First-principles data

| crystal | space group | system | functional | remark | result | experiment |
|---|---|---|---|---|---|---|
| K$_2$PdF$_4$ | I4/mmm, tetragonal | - | MACE-MPA-0 (machine-learned potential) | - | incompressibility 40 GPa | - |
| BiSbN2F2 | - | sheet, on the lattice of BiAsN2F2 | PBE+D3(BJ) | - | valence band maximum below the vacuum level 5.89 eV | - |
| C2CoNi | Amm2 | - | MACE-MPA-0 (machine-learned potential) | - | cell volume per atom 7.8 Å³/atom | - |
| HoNi2Zn | Pnma | - | GGA-PBE | - | cell volume per atom 15.9 Å³/atom | - |
| CoNiGe2 | Pmc21 | +0.75% biaxial strain in the (100) plane | GGA-PBE | - | cell volume per atom 13.5 Å³/atom | - |
| NbMo2N3 | P63/mmc | - | PET-MAD-S 1.6 (machine-learned potential) | - | G$_{Hill}$ 181.8 GPa; Young's modulus (Voigt–Reuss–Hill average) 453.6 GPa; energy relative to the P$\bar{3}$m1 ordering -0.805 meV per atom; ν$_{VRH}$ 0.247; longitudinal sound speed in the polycrystalline material 7.845 km s⁻¹; aggregate shear-wave velocity V$_S$ 4.546 km s⁻¹ | - |
| NbSi2CGe2 | Imm2 | - | PET-OMat-S (machine-learned potential) | - | cell volume per atom 17.9 Å³/atom | - |
| V$_2$WMoS$_8$ | Pmm2, orthorhombic | +3% biaxial strain in (010), no Poisson relaxation | PBE+D3(BJ) | - | strain energy per atom 21.89 meV per atom; average in-plane normal stress (+ tensile, − compressive) 6.788 GPa | - |
| HfZrTi$_2$N$_4$ | Pmmm, orthorhombic | +1.6% biaxial strain in (010), no Poisson relaxation | MACE-MPA-0 (machine-learned potential) | - | lowest optical phonon frequency at Γ (imaginary shown as negative) 41.72 cm-1 | - |
| Ni3Fe | Pmmn | - | MACE-MPA-0 (machine-learned potential) | - | cell volume per atom 11.1 Å³/atom | Ni3Fe (Pm-3m): volume 11.14 Å³/atom (diffraction) |
| Pb$_3$Ti$_2$SnO$_9$ | P4/mmm, tetragonal | - | GGA-PBEsol | doubtful | hole eff. mass (directional harmonic avg.) 0.466 m₀ | - |
| AuMnSi | F$\bar{4}$3m, cubic | - | GGA-PBEsol | - | cell volume per atom 17.2 Å³/atom | - |
| Ba$_2$FeTaO$_6$ | P4/mmm, tetragonal | - | WC | not the ground state; doubtful: it includes the strain energy of another functional's geometry | E$_f$ -2.65 eV/atom | - |
| Hf$_5$Ge$_3$ | P6$_3$/mcm, hexagonal | - | GGA-PBEsol | - | E$_f$ -0.75 eV/atom | - |
| In$_8$P$_6$AsSb | Cm, monoclinic | sheared by +1.12% between the [001] and [010] axes | GGA-PBE | - | average distance from each atom to its closest neighbor 2.600 Å; minimum distance from In to its nearest neighbors 2.551 Å; maximum first-shell In–neighbour separation r$_{max}$ 2.814 Å | - |
| Zr$_2$TiSnTe$_8$ | P2/m, monoclinic | +1% axial strain in the [100] direction | LDA | - | cell volume per atom 29.1 Å³/atom | - |
| K$_3$B$_2$Nb$_3$O$_{12}$ | P31m, trigonal | (0001) plane strained biaxially by +0.8% | GGA-PBEsol | - | electron band mass 0.57 m₀ | - |
| ScGe | Cmcm, orthorhombic | (100) plane strained biaxially by -1% | BLYP | - | computed bandgap 0.00 eV | - |
| Na$_2$GeO$_3$ | Cmc2$_1$, orthorhombic | - | PBEsol+D3 | - | cell volume per atom 13.8 Å³/atom | volume 13.83 Å³/atom (diffraction) |
| InN | - | +1.5% axial strain in the [1$\bar{1}$00] direction | LDA | - | strain energy per atom 1.738 meV per atom; axial stress under uniaxial loading (tensile positive) 2.389 GPa | - |
| HfSiO4 | P-421m | at 2.5 GPa | WC | - | computed minimum direct band gap 3.069 eV | - |
| IrTe$_2$ | P$\bar{3}$m1, trigonal | - | LDA+SOC | - | computed bandgap 0.00 eV | IrTe2 (C2/m): band gap 0 eV (a metal, no gap) |
| WC-type NbN | P-6m2 | -1.5% biaxial strain in the (0001) plane | r²SCAN | - | unit-cell parameter a 2.909 Å; unit-cell edge length c 2.892 Å; crystal density 8.379 g/cm3; average distance from each atom to its closest neighbor 2.216 Å; minimum distance from N to its nearest neighbors 2.216 Å; maximum first-shell N–neighbour separation r$_{max}$ 2.216 Å | unstrained NbN (B1 (NaCl), Fm-3m): density 8.43 g/cm³; unstrained NbN (WC type, P-6m2): a = 2.95, c = 2.772 Å (N-deficient, NbN0.80-NbN0.90) |
| Pb$_3$SiS$_8$ | R$\bar{3}$m, rhombohedral | lattice fixed to that of Sn$_3$SiS$_8$ | LDA | - | mean density of states in a window of roughly ±0.4 eV centred on E$_F$ 0.318 states/eV per atom | - |
| Rb$_4$Au$_6$S$_5$ | P31m, trigonal | lattice fixed to that of Cs$_4$Au$_6$S$_5$ | PW91 | - | computed bandgap 2.60 eV | - |
| FeCo2PtNi4 | P-4m2 | - | GGA-PBEsol | - | net magnetization 1.12 μB/atom | - |
| Zn2SnGeO6 | R3 | - | SevenNet-l3i5 (machine-learned potential) | - | single-crystal elastic constant C44 71.86 GPa; ν$_{VRH}$ 0.307; longitudinal sound speed in the polycrystalline material 6.666 km s⁻¹; aggregate shear-wave velocity V$_S$ 3.517 km s⁻¹; Debye temperature Θ$_D$ from the average sound velocity 528.8 K | - |
| CTiO$_4$ | I4$_1$/amd, tetragonal | - | MACE-MPA-0 (machine-learned potential) | without LO-TO splitting | highest phonon wavenumber at q = 0 (without LO–TO splitting) 959 cm-1 | - |
| MgSnS$_2$ | P4/nmm, tetragonal | at 2 gigapascals | LDA | doubtful: the cell isn't fully relaxed | cell volume per atom 21.4 Å³/atom | - |
| NbMoAs$_4$ | Cm, monoclinic | - | r²SCAN | - | E$_f$ -0.43 eV/atom | - |
| Ge3Sn3N8 | P-6 | - | GGA-PBEsol | - | electron band mass 0.16 m₀ | - |
| ordered Cd$_{0.5}$Zn$_{0.5}$S | P$\bar{4}$m2, tetragonal | lattice fixed to that of CdZnSe$_2$ | GGA-PBE | doubtful | ε$_s$ 13.7 | - |